Calculated properties

DFT-r2SCAN gives TaNb6Ni6 (space group R-3m, rhombohedral) a volume per atom of 14.3 Å³/atom.
r2SCAN+rVV10 predicts that C12H18N2Zn (space group P-1, triclinic) has a volume per atom of 8.7 Å³/atom.
DFT-r2SCAN predicts that Hf2MoGa5 (space group I4/mmm) has a volume per atom of 16.6 Å³/atom.
DFT-r2SCAN predicts that MgTi3Pd12 (space group P4/mmm, tetragonal) has a volume per atom of 14.9 Å³/atom.
DFT-r2SCAN predicts that Ba6IrIn2 (space group P21/c, monoclinic) has a volume per atom of 46.9 Å³/atom.
DFT-r2SCAN gives Sr3Cu2Ga7 (space group R-3m) a volume per atom of 20.1 Å³/atom.
DFT-r2SCAN gives BaScOsO6 (space group P312) a volume per atom of 15.5 Å³/atom.
DFT-r2SCAN gives BaTl2 (space group P63/mmc) a volume per atom of 34.6 Å³/atom.
DFT-r2SCAN gives Y6ScIn (space group P4/mmm, tetragonal) a volume per atom of 30.2 Å³/atom.
DFT-r2SCAN predicts that TbIrSi (space group Pnma, orthorhombic) has a volume per atom of 18.0 Å³/atom. In experiments on it, the volume is 17.88 Å³/atom (diffraction).
DFT-r2SCAN predicts that In3Ga8Al3 (space group Immm, orthorhombic) has a volume per atom of 19.6 Å³/atom.
DFT-r2SCAN predicts that Cs2ZnGe2O6 (space group C2221, orthorhombic) has a volume per atom of 17.5 Å³/atom.
r2SCAN+rVV10 predicts that C9H7NOS2 (space group P21/c, monoclinic) has a volume per atom of 10.9 Å³/atom.
r2SCAN+rVV10 predicts that RbGa3S5 (space group P21/c, monoclinic) has a volume per atom of 24.7 Å³/atom.
DFT-r2SCAN predicts that CaAuZn4 (space group Cmcm) has a volume per atom of 18.3 Å³/atom.
DFT-r2SCAN gives La2Ir5B4 (space group Fmmm) a volume per atom of 14.5 Å³/atom.
DFT-r2SCAN gives EuMgCdAs2 (space group P3m1) a volume per atom of 24.6 Å³/atom.
DFT-r2SCAN predicts that AgBiZnF6 (space group P-31c) has a volume per atom of 15.3 Å³/atom.
DFT-r2SCAN gives Y3Pd2Ge4 (space group C2/m) a volume per atom of 20.6 Å³/atom.
r2SCAN+U predicts that Sr2InMoO6 (space group I4/mmm, tetragonal) has a volume per atom of 13.5 Å³/atom.
DFT-r2SCAN predicts that La2MgGa3 (space group Fmmm) has a volume per atom of 24.9 Å³/atom.
r2SCAN+rVV10 gives C20H10N4O4 (space group Cmce, orthorhombic) a volume per atom of 9.8 Å³/atom.
DFT-r2SCAN gives Y2NiGa (space group P4/mmm, tetragonal) a volume per atom of 21.0 Å³/atom.
r2SCAN+rVV10 predicts that Li4I2BrCl (space group Pmn21, orthorhombic) has a volume per atom of 26.8 Å³/atom.